Simulation summary

[r2SCAN] MgHfF6 (Fm-3m, no. 225): density = 4.18 g/cm³, energy above competing phases = -10 meV/atom, cohesive energy = 5.66 eV/atom
[r2SCAN+rVV10] Cs2NaScI6 (Fm-3m): calculated band gap = 2.55 eV; vs lab value: optical gap 3.1 eV (powder, diffuse reflectance)
[HSE06] beta-Ca3Al2N4: calculated least direct gap = 3.75 eV
[r2SCAN+D4] Bi8S3 (R-3m, no. 166): bulk modulus = 34 GPa
[r2SCAN] Tl2Pt3SnS6 (P-3m1): bulk modulus = 36 GPa
[r2SCAN0] barium disilicate (BaSi2O5) (C2/c, no. 15): net moment = 0.00 μB/atom
[r2SCAN+U] CaLaFeMoO6 (P21, no. 4): largest longitudinal piezoelectric stress coefficient = 0.77 C/m², largest longitudinal piezoelectric strain coefficient = 3.7 pC/N, largest piezoelectric shear coefficient = 7.1 pC/N, hydrostatic piezoelectric coefficient = 1.8 pC/N, least principal strain coefficient in a field along the polar axis = -1.3 pC/N, largest transverse coefficient e31,f of a clamped film = 0.52 C/m²
[r2SCAN] Ta10Al6B (P-31m, no. 162): bulk modulus = 190 GPa
[r2SCAN] Zr2Nb2Rh (I4/mmm, no. 139): calculated band gap = 0.00 eV
[r2SCAN+rVV10] Dy3GaS6(110) (Cmc21, no. 36): surface energy = 0.80 J/m2
[r2SCANh] Nb2O3 (C2/c): density = 6.93 g/cm³, energy above competing phases = 44 meV/atom
[r2SCAN+rVV10] Rb2Te3 (Pnma, no. 62): density = 4.58 g/cm³, energy above competing phases = -22 meV/atom, cohesive energy = 2.69 eV/atom